Task: estimate the Boltzmann equation in r²SCAN+U result for sodium copper oxide (NaCuO<sub>2</sub>) (C2/m, #12) (temperature: 300).
Answer: mean lattice thermal conductivity at 300 K by the Boltzmann equation in r2SCAN+U 18.95 W/(m K), lattice thermal conductivity in r2SCAN+U at 300 K in the worst direction 5.62 W/(m K), ratio of the lattice thermal conductivity in r2SCAN+U at 300 K in the best direction to that in the worst 7.3, mean width of the phonons, as a share of their frequency, in r2SCAN+U at 300 K 1.8 % and share of the lattice thermal conductivity that is tunnelling between modes at 300 K by the Boltzmann equation in r2SCAN+U 1.17 %

Experimentally, NiGa2O4 (alloy, Fd-3m) has a thermal conductivity of 4 W/(m K) (film, 40 nm, 295 K, time-domain thermoreflectance).
Task: estimate the Boltzmann equation in r²SCAN+U result for nickel gallium oxide (NiGa<sub>2</sub>O<sub>4</sub>) (Imma, #74) (temperature: 300) (remark: without scattering by spins).
Answer: mean lattice thermal conductivity at 300 K by the Boltzmann equation in r2SCAN+U 36.49 W/(m K), lattice thermal conductivity in r2SCAN+U at 300 K in the worst direction 36.2 W/(m K) and ratio of the best direction's lattice thermal conductivity to the worst's at 300 K by the Boltzmann equation in r2SCAN+U 1.01

Task: estimate the Boltzmann equation in r²SCAN+U result for copper molybdenum oxide (Cu<sub>2</sub>MoO<sub>4</sub>) (P2/c, #13) (temperature: 300).
Answer: mean lattice thermal conductivity at 300 K by the Boltzmann equation in r2SCAN+U 3.39 W/(m K), lattice thermal conductivity in its worst direction at 300 K by the Boltzmann equation in r2SCAN+U 0.93 W/(m K), ratio of the best direction's lattice thermal conductivity to the worst's at 300 K by the Boltzmann equation in r2SCAN+U 7.39, mean width of the phonons, as a share of their frequency, at 300 K by the Boltzmann equation in r2SCAN+U 4.32 % and share of the lattice thermal conductivity that is tunnelling between modes at 300 K by the Boltzmann equation in r2SCAN+U 9.86 %

Q: What does Boltzmann equation in r²SCAN+U give for titanium tantalum oxide (TiTaO<sub>4</sub>) (P2<sub>1</sub>/c, #14) (temperature: 300) (remark: without scattering by spins)?
A: The mean lattice thermal conductivity at 300 K by the Boltzmann equation in r2SCAN+U is 10.90 W/(m K), the lattice thermal conductivity in its worst direction at 300 K by the Boltzmann equation in r2SCAN+U is 8.12 W/(m K) and the ratio of the best direction's lattice thermal conductivity to the worst's at 300 K by the Boltzmann equation in r2SCAN+U is 1.71.

Q: What does Boltzmann equation in r²SCAN+U give for Mg3NiO4 (Pm-3m) (temperature: 300, grain: 20) (remark: without scattering by spins)?
A: The mean lattice thermal conductivity at 300 K by the Boltzmann equation in r2SCAN+U is 39.09 W/(m K), the lattice thermal conductivity in its worst direction at 300 K by the Boltzmann equation in r2SCAN+U is 39.09 W/(m K), the ratio of the best direction's lattice thermal conductivity to the worst's at 300 K by the Boltzmann equation in r2SCAN+U is 1.00 and the mean lattice thermal conductivity in r2SCAN+U at 300 K in grains of 20 nm is 10.1 W/(m K).

Q: What does Boltzmann equation in r²SCAN+U give for platinum vanadium oxide (Pt<sub>2</sub>VO<sub>6</sub>) (C2/m, #12) (temperature: 300, grain: 50) (remark: without scattering by spins)?
A: The mean lattice thermal conductivity at 300 K by the Boltzmann equation in r2SCAN+U is 26.40 W/(m K), the lattice thermal conductivity in its worst direction at 300 K by the Boltzmann equation in r2SCAN+U is 21.30 W/(m K), the ratio of the best direction's lattice thermal conductivity to the worst's at 300 K by the Boltzmann equation in r2SCAN+U is 1.60 and the mean lattice thermal conductivity in r2SCAN+U at 300 K in grains of 50 nm is 6.8 W/(m K).

Task: estimate the Boltzmann equation in r²SCAN+U result for magnesium manganese oxide (MgMnO<sub>2</sub>) (R-3m, #166) (temperature: 300, grain: 20) (remark: without scattering by spins).
Answer: mean lattice thermal conductivity at 300 K by the Boltzmann equation in r2SCAN+U 12.78 W/(m K), lattice thermal conductivity in its worst direction at 300 K by the Boltzmann equation in r2SCAN+U 11.68 W/(m K), ratio of the best direction's lattice thermal conductivity to the worst's at 300 K by the Boltzmann equation in r2SCAN+U 1.14 and mean lattice thermal conductivity in r2SCAN+U at 300 K in grains of 20 nm 6.1 W/(m K)

Q: What does Boltzmann equation in r²SCAN+U give for NaLiAg<sub>6</sub>Ni<sub>2</sub>Pd<sub>2</sub>O<sub>12</sub> (R3, #146) (temperature: 300)?
A: The mean lattice thermal conductivity at 300 K by the Boltzmann equation in r2SCAN+U is 11.87 W/(m K), the lattice thermal conductivity in its worst direction at 300 K by the Boltzmann equation in r2SCAN+U is 10.64 W/(m K), the ratio of the best direction's lattice thermal conductivity to the worst's at 300 K by the Boltzmann equation in r2SCAN+U is 1.35, the mean width of the phonons, as a share of their frequency, at 300 K by the Boltzmann equation in r2SCAN+U is 0.95 % and the share of the lattice thermal conductivity that is tunnelling between modes at 300 K by the Boltzmann equation in r2SCAN+U is 2.90 %.